Calculated properties

Calculations on Cd4MgSeTe4 (space group R3m) with DFT-PBEsol yield an elastic-constant Debye temperature TD of 166.4 K.
With DFT-PBEsol, we obtain for tetragonal TlIn₂Hf (space group I4̄m2) an elastic-constant Debye temperature TD of 223.7 K.
With DFT (LDA), we obtain for tetragonal SnInAgS₄ (space group I4̄) an elastic-constant Debye temperature TD of 231.6 K.
With DFT-PBEsol, we obtain for Li2LaBiTe4 (space group P2/m) an elastic-constant Debye temperature TD of 183.2 K.
Calculations on orthorhombic ZnCuRbSe₂ (space group Cmme) with PET-MAD-S 1.6 (machine-learned potential) yield an elastic-constant Debye temperature TD of 151.8 K.
With DFT-PBEsol, we obtain for orthorhombic B₆N₅P (space group Pmm2) an elastic-constant Debye temperature TD of 1627 K.
Calculations on Al5As3Se3 (space group Pmm2) with DFT-PBEsol yield an elastic-constant Debye temperature TD of 302.2 K.
Calculations on monoclinic ordered Ba₁.₅Sr₀.₅HfSe₄ (space group C2) with DFT-PBEsol yield an elastic-constant Debye temperature TD of 149.8 K.
With PET-OMAD-S (machine-learned potential), we obtain for orthorhombic ordered Ga₀.₄Al₀.₆Sb (space group Imm2) an elastic-constant Debye temperature TD of 261.1 K.
With DFT-PBEsol, we obtain for K2AgIrCl6 (space group P-3m1) an elastic-constant Debye temperature TD of 124.6 K.
With DFT-PBEsol, we obtain for rhombohedral BiCd₂YO₆ (space group R3) an elastic-constant Debye temperature TD of 378.2 K.
Calculations on orthorhombic WZr₃N₄ (space group Pmm2) with DFT-PBEsol yield an elastic-constant Debye temperature TD of 611.0 K.
Calculations on alpha-tungsten diphosphide with DFT-PBEsol yield an elastic-constant Debye temperature TD of 494.2 K. In the lab, WP2 (orthorhombic Cmc2_1, Cmc21) shows a Debye temperature of 564 K (single crystal, calorimetric, heat capacity).
Calculations on monoclinic Al₂In₄NP₅ (space group Pm) with DFT-PBEsol yield an elastic-constant Debye temperature TD of 346.5 K.
With DFT-PBEsol, we obtain for WRu2Ni (space group I4/mmm) an elastic-constant Debye temperature TD of 439.8 K.
With DFT (LDA), we obtain for LiRhS2 (space group P-3m1) an elastic-constant Debye temperature TD of 407.1 K.
With DFT-PBEsol, we obtain for monoclinic HgCu₂SiSeTe₃ (space group Cm) an elastic-constant Debye temperature TD of 212.9 K.
Calculations on orthorhombic SnSi₅ (space group Imm2) with GFN1-xTB (tight binding) yield an elastic-constant Debye temperature TD of 418.9 K.
Calculations on tetragonal Y₂SiS (space group P4/mmm) with DFT-PBEsol yield an elastic-constant Debye temperature TD of 401.0 K.
With DFT-PBEsol, we obtain for tetragonal AuAg₂Y₂Sr (space group I4mm) an elastic-constant Debye temperature TD of 218.6 K.
With DFT-PBEsol, we obtain for La3As2O (space group Immm) an elastic-constant Debye temperature TD of 286.1 K.
Calculations on orthorhombic V₃W₂ (space group Fmmm) with DFT-PBEsol yield an elastic-constant Debye temperature TD of 373.1 K.
Calculations on monoclinic ZrSrAs₂O₈ (space group C2/m) with DFT-PBEsol yield an elastic-constant Debye temperature TD of 380.8 K.
With DFT-PBEsol, we obtain for tetragonal Zn₃PbS₄ (space group I4̄2m) an elastic-constant Debye temperature TD of 139.1 K.